At the r2SCAN+rVV10 level, the indium iron fluoride InFeF6 in P-1, #2 shows an average volume per atom of 12.9 Å3/atom.

At the PET-OMat-S+D3(BJ) (machine-learned potential) level, Ga2B2AsPSb2 in C2, #5 shows an average volume per atom of 19.4 Å3/atom.

At the rVV10 level, GeAsSe in Pnna, #52 shows an average volume per atom of 26.7 Å3/atom. As measured, GeAsSe (Pnna) has a volume of 24.94 Å³/atom (diffraction).

According to GFN1-xTB (tight binding), In5NP4 in R3m, #160 (-1.5% uniaxial strain parallel to [0001]) has an average volume per atom of 24.7 Å3/atom.

At the r2SCAN level, SrCu3O4 in Cmmm shows an average volume per atom of 13.3 Å3/atom.

At the r2SCAN level, the tantalum vanadium molybdenum selenide TaV2MoSe6 in R3, #146 (at 5 gigapascals) (remark: doubtful) shows an average volume per atom of 19.8 Å3/atom.

According to HSE06, the cesium potassium lithium phosphide CsKLiP in R3m, #160 (remark: doubtful: two programs disagree under PBEsol) has an average volume per atom of 38.0 Å3/atom.

According to MACE-MPA-0 (machine-learned potential), GaVO4 in P2/c has an average volume per atom of 10.1 Å3/atom.

At the PET-MAD-S 1.6 (machine-learned potential) level, Ca3In2Sn intermetallic in Cmmm, #65 shows an average volume per atom of 28.2 Å3/atom.

According to rVV10, W2MoS5Te in P3m1, #156 has an average volume per atom of 19.7 Å3/atom.

According to revTPSS, Ag2AuIn intermetallic in P4/mmm, #123 has an average volume per atom of 17.8 Å3/atom.

At the PBEsol level, WIrCuAl3 in P2/m shows an average volume per atom of 17.0 Å3/atom.

At the TM level, the zirconium germanide Zr2Ge in I4/mcm, #140 shows an average volume per atom of 19.7 Å3/atom.

According to r2SCAN, the vanadium zirconium nitride V2ZrN in Cmmm, #65 has an average volume per atom of 13.4 Å3/atom.

According to r2SCAN, monoclinic Ga2O3 ((100) plane strained biaxially by +2.4%) has an average volume per atom of 10.7 Å3/atom. When unstrained Ga2O3 (C2/m) is measured, the volume is 10.44 Å³/atom (273 K, diffraction).

According to vdW-DF3-opt1, SrPdNi intermetallic in Imma, #74 has an average volume per atom of 18.0 Å3/atom.